LaAu2Zn2 (I4/mmm); hybrid DFT (HSE06) (remark: without LO-TO splitting); highest zone-center phonon frequency: 158 cm-1
Na2HgTe (Fm-3m, #225); DFT (LDA); formation energy: -0.64 eV/atom
Ca3Pt4Zn (I4/mmm); PET-OMAD-S (machine-learned potential); elastic constant C44: 49.29 GPa; Poisson's ratio (Hill average): 0.356; longitudinal speed of sound in a polycrystal: 3.561 km/s; transverse speed of sound in a polycrystal: 1.683 km/s; elastic Debye temperature: 214.9 K
In2Al2N3P (Cm, #8); hybrid DFT (HSE06); calculated smallest direct gap: 0.588 eV
gallium antimonide, +2.25% shear strain between [110] and [001]; vdW-DF-C09; energy relative to the unstrained cell: 1.579 meV/atom; shear stress: 0.817 GPa
RuPtO4 (Cmmm, #65), at 4 GPa; optPBE-vdW; volume: 10.9 Å³/atom
CdSiN2 (I-4m2, #119), on the lattice of CdCN2; rev-vdW-DF2; calculated band gap: 0.00 eV
NaCdPO4 (I-4), +3% biaxial strain in the (100) plane; DFT (r2SCAN); volume: 15.8 Å³/atom; vs expt.: unstrained NaCdPO4 (Pna21): volume = 12.71 Å³/atom (diffraction)
KNbO3 (P4mm), -1% uniaxial strain along [001]; hybrid DFT (HSE06); volume: 12.9 Å³/atom; vs expt.: unstrained KNbO3 (P4mm): volume = 12.98 Å³/atom (diffraction)
BaSrLaHfO6 (Cm, #8); DFT (r2SCAN); formation energy: -3.20 eV/atom
ScPt2Al (P6_3/mmc, #194); DFT-PBEsol; bulk modulus: 165 GPa
NiSbSe (Pmn2_1, #31); r²SCAN+rVV10; density of states within about 0.2 eV of the Fermi level: 0.565 states/eV per atom
KHTe (P2_1/m, #11); DFT-PBEsol; lowest optical phonon at the zone centre (negative if imaginary): 21.33 cm⁻¹; mean electronic relative permittivity: 3.849; long-wavelength refractive index (mean over directions): 1.962
SrZrF6 (Fm-3m); DFT (r2SCAN); lowest optical phonon at the zone centre (negative if imaginary): 21.16 cm⁻¹; mean electronic relative permittivity: 1.840; long-wavelength refractive index (mean over directions): 1.356; birefringence (extraordinary less ordinary index): 0.000
Pb3InO (Pm-3m, #221); v2-sregTM; density of states within about 0.2 eV of the Fermi level: 0.335 states/eV per atom
Ba2N2Br (C2/c, #15); PET-OMat-S (machine-learned potential) (remark: without LO-TO splitting); highest zone-center phonon frequency: 1284 cm-1